Within r²SCAN, kesterite-type SnZnCu₂Se₄ is found to have a lattice constant a of 5.699 Å, a length of lattice vector c of 11.38 Å, a density ρ of 5.633 g/cm3 and a mean distance to the closest neighbouring atom of 2.440 Å. Experiment gives it a = 5.685, c = 11.329 Å and a density of 5.67 g/cm³.